DFT results

According to RPBE, Nb2PbBaO6 (space group P4/mmm, tetragonal) has a mean density of states in a window of roughly ±0.4 eV centred on EF of 0.286 states/eV per atom. At the DFT (LDA) level, Si2CGe (space group R3m, rhombohedral) (under +0.5% of biaxial strain in the (0001) plane (on the ordered crystal's own axes)) shows a mean density of states in a window of roughly ±0.4 eV centred on EF of 0.205 states/eV per atom. At the DFT-PBE level, LaMn2Si2 (space group I4/mmm) (under -1.5% of biaxial strain in the (001) plane) shows a mean density of states in a window of roughly ±0.4 eV centred on EF of 0.649 states/eV per atom, a spin polarisation near the Fermi level of -7.57 % and a largest single-site spin moment (m_max) of 1.829 μB. In experiments on unstrained LaMn2Si2 (I4/mmm), the ordered moment is 2.74 μB (for Mn, 4.2 K, neutron powder diffraction). According to DFT-PBE, niobium at the molybdenum position in MoTaS2Se2 (space group P3m1, trigonal) (1 in 4) has a mean density of states in a window of roughly ±0.4 eV centred on EF of 0.469 states/eV per atom. At the r2SCAN+D3(BJ) level, a neutral mercury antisite on the lithium site in Hg3Li (space group P63/mmc, hexagonal) (24-atom cell) (remark: doubtful) shows a mean density of states in a window of roughly ±0.4 eV centred on EF of 0.251 states/eV per atom. According to MS2, a neutral aluminum antisite on the phosphorus site in AlGaPSb (space group R3m, rhombohedral) (28-atom cell) has a mean density of states in a window of roughly ±0.4 eV centred on EF of 0.208 states/eV per atom. According to vdW-DF-C09, gallium at the silicon position (next to 1 Si) in Ba5Si3 (space group P4/ncc, tetragonal) (1 in 12) has a mean density of states in a window of roughly ±0.4 eV centred on EF of 0.635 states/eV per atom. According to DFT (LDA), a neutral tin antisite on the germanium site (site 3 of 5) in Sn4Ge5Si5 (space group P1, triclinic) (28-atom cell) has a mean density of states in a window of roughly ±0.4 eV centred on EF of 0.053 states/eV per atom. At the DFT-PBE level, boron at the silicon position (site 2 of 2) in WSiC2 (space group P3m1, trigonal) (1 in 8) shows a mean density of states in a window of roughly ±0.4 eV centred on EF of 0.354 states/eV per atom. At the DFT (LDA) level, 1T-titanium diselenide shows a mean density of states in a window of roughly ±0.4 eV centred on EF of 0.323 states/eV per atom. At the DFT-PBEsol level, a neutral Cu vacancy in IrCu (space group P-6m2) (36-atom cell) shows a mean density of states in a window of roughly ±0.4 eV centred on EF of 1.111 states/eV per atom. At the DFT-PBEsol level, a neutral aluminum antisite on the nickel site (9-fold site) in AlNiY (space group P-62m, hexagonal) (27-atom cell) shows a mean density of states in a window of roughly ±0.4 eV centred on EF of 0.685 states/eV per atom. According to DFT-PBE, Zn substituting for Ga in GaAs (space group P-3m1) (1 in 18) has a mean density of states in a window of roughly ±0.4 eV centred on EF of 0.474 states/eV per atom. According to DFT (r2SCAN), gallium at the aluminum position (site 1 of 2) in Al4Ti8CN3 (space group P-3m1, trigonal) (8.33% Ga) has a mean density of states in a window of roughly ±0.4 eV centred on EF of 0.419 states/eV per atom. According to DFT-PBE, PdIr (space group P4/mmm, tetragonal) has a mean density of states in a window of roughly ±0.4 eV centred on EF of 1.385 states/eV per atom, a Hill-averaged shear modulus GH of 115.0 GPa, a VRH-averaged elastic modulus E of 300.0 GPa, a mixing energy relative to Pd and Ir in the Fm-3m structure of 182.3 meV/atom, a Poisson's ratio from the Hill-averaged bulk and shear moduli of 0.304 and a speed of sound (longitudinal, polycrystalline) of 4.936 km/s. At the DFT (r2SCAN) level, Ta6NbC7 (space group R-3m) shows a mean density of states in a window of roughly ±0.4 eV centred on EF of 0.306 states/eV per atom.